Task: estimate the r2SCAN result for LuNiSn2 (Pnma).
Answer: density 9.38 g/cm³, energy above competing phases -12 meV/atom, cohesive energy 4.38 eV/atom and states at Fermi level 0.30 per eV per atom

Task: estimate the derived from HSE06, and from the study of doping limits (r2SCAN+rVV10, against HSE06's band edges) result for YAlTe3 (Cmc2_1).
Answer: span between the two doping limits 1.82 eV

Q: What does r2SCAN give for Sr2CaF6 (I4/mmm)?
A: The density is 3.98 g/cm³, the energy above competing phases is 14 meV/atom and the cohesive energy is 5.44 eV/atom.

Task: estimate the r2SCAN result for NaDyMgSe3 (P2_1/c).
Answer: volume 24.0 Å³/atom

Task: estimate the r2SCAN result for Ag8InAl6TcF32 (P-1).
Answer: volume 12.3 Å³/atom

Task: estimate the r2SCAN+U result for BiMg6ScO9 (P2_1/m).
Answer: density 4.52 g/cm³

Task: estimate the r2SCAN result for Fe10Al (I4/mmm) (element: Al).
Answer: surface energy of the lowest termination of the easiest face 1.70 J/m², work function of the lowest termination of the easiest face 3.80 eV and share of Al in the easiest face as seen from above 44 %

Task: estimate the r2SCAN result for BaY2O4(100) surface (Pnma).
Answer: surface energy 0.97 J/m2

Q: What does r2SCAN+rVV10 give for K3IrSn12 (Fm-3)?
A: The net magnetic moment is 0.00 μB/atom.

Q: What does r2SCAN+rVV10 give for Cd4SiS4Cl4 (F-43m)?
A: The formation energy is -1.01 eV/atom.

Q: What does r2SCAN+rVV10 give for AgS (Pnnm)?
A: The density is 5.39 g/cm³, the energy above competing phases is 123 meV/atom and the cohesive energy is 3.10 eV/atom.

Task: estimate the r2SCAN result for GdPaO4 (R-3m).
Answer: shear modulus 91 GPa and Young's modulus 237 GPa

Q: What does LDA give for rock-salt GaN (Fm-3m)?
A: The bulk modulus is 250 GPa.
In the lab, it shows a bulk modulus of 208 GPa (rock salt, high-pressure phase, bulk sample, high-pressure X-ray diffraction).

Q: What does r2SCAN give for Zn11I2O18(0001) surface (P-3)?
A: The ionization energy is 8.38 eV.

Q: What does r2SCAN+rVV10 give for CuNbSe2 (Pbca)?
A: The formation energy is -0.73 eV/atom.

Q: What does r2SCAN give for NiRu4Al5 (P4/m)?
A: The root-mean-square Fermi velocity is 4.39 10⁵ m/s, the plasma frequency along a is 4.80 eV, the plasma frequency along b is 4.80 eV and the plasma frequency along c is 5.69 eV.

Q: What does HSE06 give for ZnBe2Te3 (P61)?
A: The calculated least direct gap is 3.00 eV.

Q: What does r2SCAN+rVV10 give for the (11-3) facet of (SF6)(F2) (C2/c)?
A: The surface energy is 0.09 J/m2.

Q: What does HSE06 give for Li3LaN2 (Pmc2_1)?
A: The calculated least direct gap is 2.48 eV.

Task: estimate the r2SCAN result for U2BiSe (R-3m).
Answer: bulk modulus 60 GPa

Q: What does r2SCAN give for Sr3Ag9S8 (Pc)?
A: The density is 5.55 g/cm³, the energy above competing phases is 45 meV/atom, the cohesive energy is 3.52 eV/atom and the states at Fermi level is 0.55 per eV per atom.

Q: What does HSE06 give for MoO3 (P2_12_12)?
A: The calculated band gap is 2.97 eV.
Experiment gives MoO3 (orthorhombic alpha-MoO3, Pnma) a band gap of 3.2 eV.

Q: What does r2SCAN+rVV10 give for Ca2ZnN2 (I4/mmm)?
A: The formation energy is -0.91 eV/atom.
When it is measured, the formation enthalpy is -379 kJ/mol (298 K, calorimetry).

Q: What does G₀W₀@r2SCAN give for ordered Mg0.75Zn0.25O (I4/mmm) (start: r²SCAN)?
A: The least direct gap by G0W0 from r2SCAN is 6.57 eV and the excess of the least direct gap over the band gap by G0W0 from r2SCAN is 1.21 eV.

Task: estimate the HSEsol result for La3Cu3Bi4 (I-43d).
Answer: net magnetic moment 0.00 μB/atom

Q: What does a hydrogen-like model (on r2SCAN's band mass) give for a H_i center in CuBTe2 (I-42d) (remark: a hydrogen-like estimate)?
A: The defect's acceptor level, above the valence-band top is 0.03 eV and the defect's deepest level, from the nearer band edge is 0.03 eV.

Task: estimate the r2SCAN result for Tm2RuAl(110) surface (P4/mmm).
Answer: work function 3.77 eV

Task: estimate the r2SCAN result for tetragonal Mn2B.
Answer: density 7.27 g/cm³, energy above competing phases 41 meV/atom and states at Fermi level 0.31 per eV per atom
When it is measured, the density is 7.2 g/cm³ (CuAl2 type, directly measured, not X-ray, direct density measurement).

Task: estimate the r2SCAN+rVV10 result for Ba3Pt2 (R-3).
Answer: shear modulus 13 GPa and Young's modulus 35 GPa

Task: estimate the r2SCAN result for Mg3Hf4Co4Cu3Sb7 (Imm2).
Answer: net magnetic moment 0.00 μB/atom

Q: What does r2SCAN give for Ti5Ag4 (I4/mmm)?
A: The formation energy is -0.03 eV/atom.

Q: What does r2SCAN give for BiAsO4 (P21/c)?
A: The volume is 13.5 Å³/atom.
Experiment gives it a volume of 13.35 Å³/atom (diffraction).